Computed values

Calculations on alpha-cristobalite-like CO2 [P41212] (at 4 GPa) with GW (G0W0 from PBE) yield a calculated lowest direct band-gap energy E_dir of 9.819 eV.
Calculations on MgGe2SiO5 [P3m1] with rVV10 yield a calculated lowest direct band-gap energy E_dir of 0.302 eV.
Calculations on Mo2S3Se [Pmn21] (-3% biaxial strain in the (010) plane) with HSE06@PBE yield a calculated lowest direct band-gap energy E_dir of 1.445 eV.
With HSEsol, we obtain for a two-dimensional (2D) nanosheet of SnPtSe4 a calculated lowest direct band-gap energy E_dir of 1.957 eV.
Calculations on CaCo2O4 [Fd-3m] with PBEsol+U yield a calculated lowest direct band-gap energy E_dir of 2.479 eV.
Calculations on Li7NbO6 [R3] with r²SCAN+SOC yield a calculated lowest direct band-gap energy E_dir of 4.487 eV.
Calculations on Mg3Zn2O5 [C2/m] with PBEsol yield a calculated lowest direct band-gap energy E_dir of 2.651 eV.
With HSE06@PBE, we obtain for GaAl2InO6 [Cm] a calculated lowest direct band-gap energy E_dir of 3.859 eV.
With PBEsol+D3, we obtain for BaSrO4 [I422] a calculated lowest direct band-gap energy E_dir of 2.518 eV.
Calculations on CaCdBe6S8 [P-42m] with r2SCAN yield a calculated lowest direct band-gap energy E_dir of 3.413 eV.
Calculations on tetragonal strontium dicarbide (+1% uniaxial strain along [001]) with HSE06@PBE yield a calculated lowest direct band-gap energy E_dir of 3.742 eV.
Calculations on Sn4SSe3 [Pm] (+2% uniaxial strain along [001]) with PBE yield a calculated lowest direct band-gap energy E_dir of 0.757 eV. When unstrained Sn4SSe3 (alloy, Pnma) is measured, the band gap is 0.94 eV (300 K).
With RPBE, we obtain for ScSi2NbO8 [I-4m2] (+1.2% biaxial strain in the (001) plane) a calculated lowest direct band-gap energy E_dir of 2.866 eV.
Calculations on ZrTi2O6 [C2] (+0.75% biaxial strain in the (100) plane) with PBEsol yield a calculated lowest direct band-gap energy E_dir of 3.813 eV.
With SCAN, we obtain for rutile germanium oxide [P4_2/mnm] (+2.25% biaxial strain in the (110) plane) a calculated lowest direct band-gap energy E_dir of 1.158 eV. Measurements on unstrained GeO2 (rutile, P42/mnm) find a band gap of 4.68 eV.
Calculations on double perovskite Cs2InSbBr6 with r2SCAN yield a calculated lowest direct band-gap energy E_dir of 0.260 eV.